DFT results

CdGa2Bi2 (space group Cmmm) by LDA => V/N 25.0 Å^3/atom
ordered GeS₀.₅Se₀.₅ (space group P4/mmm), at 2 GPa by LDA => V/N 19.4 Å^3/atom
IK (space group Pm3̄m) by SevenNet-l3i5+D3(BJ) (machine-learned potential) => V/N 38.2 Å^3/atom; vs experimental value: IK (Fm-3m): volume = 44.09 Å³/atom (diffraction)
vacancy-ordered double perovskite Cl₆Cs₂Sn by vdW-DF-cx => V/N 31.0 Å^3/atom; vs experimental value: volume = 30.97 Å³/atom (diffraction)
HfO₆Sr₂Ti (space group P4/mmm) by MACE-MPA-0+D3(BJ) (machine-learned potential) => V/N 13.0 Å^3/atom
α-PbO2-type GeO₂ (space group Pbcn) by GGA-PBEsol => V/N 9.6 Å^3/atom; vs experimental value: GeO2 (P42/mnm): volume = 9.23 Å³/atom (diffraction)
Pb2SO5 (space group C2/m), -1% biaxial strain in the (001) plane by r²SCAN => V/N 15.5 Å^3/atom; vs experimental value: unstrained Pb2SO5 (C2/m): volume = 15.39 Å³/atom (diffraction)
InGaN2 (space group P3m1), +0.75% uniaxial strain along [1-100] by GGA-PBEsol => V/N 13.4 Å^3/atom
Co₃Pd (space group R3̄m) by GGA-PBEsol => V/N 11.6 Å^3/atom
SrPbTi2O6 (space group Pmm2) by MACE-MPA-0 (machine-learned potential) => V/N 14.1 Å^3/atom
MgO₁₀Sn₄Zn (space group Amm2) by rigid-ion Morse (force field) => V/N 12.9 Å^3/atom
AuCu3-type YIn3 (space group Pm-3m) by LDA => V/N 23.0 Å^3/atom; vs experimental value: volume = 24.33 Å³/atom (diffraction)
MnPSe₃ (space group R3̄) by LDA (remark: not the ground state) => V/N 21.2 Å^3/atom
β-MoGe2 (space group I4/mmm), -0.5% biaxial strain in the (001) plane by r²SCAN => V/N 14.9 Å^3/atom; vs experimental value: unstrained MoGe2 (Pnma): volume = 15.65 Å³/atom (diffraction)
Al5P2As2Sb (space group Imm2) by GFN1-xTB (tight binding) => V/N 22.1 Å^3/atom
MoN₂Zr (space group P6̄m2) by PET-OMAD-S (machine-learned potential) => V/N 10.8 Å^3/atom
NiPtW₂ (space group Pmmm), +1% biaxial strain in the (001) plane by GGA-PBEsol => V/N 14.3 Å^3/atom
ClMg₂P (space group R3m) by GGA-PBE => V/N 26.0 Å^3/atom
LaRu3Si2 (space group P6/mmm), -1% biaxial strain in the (10-10) plane by GGA-PBEsol => V/N 16.2 Å^3/atom; vs experimental value: unstrained LaRu3Si2 (P63/m): volume = 16.55 Å³/atom (diffraction)
white tin (Sn), -1% biaxial strain in the (001) plane by GFN1-xTB (tight binding) => V/N 21.8 Å^3/atom; vs experimental value: unstrained Sn (I41/amd): volume = 27.06 Å³/atom (298 K, diffraction)
BaMn₂P₂ (space group I4/mmm) by MACE-MPA-0 (machine-learned potential) (remark: not the ground state) => V/N 18.6 Å^3/atom; vs experimental value: volume = 21.29 Å³/atom (diffraction)
NaO₃Sn (space group P4mm) by GGA-PBEsol => V/N 14.8 Å^3/atom
BrH₅Rb₂Sn₂ (space group P4/mmm), at 4 GPa by GGA-PBE => V/N 19.2 Å^3/atom
Ba2TiRuO6 (space group P4/mmm), at 4 GPa by GGA-PBE => V/N 12.8 Å^3/atom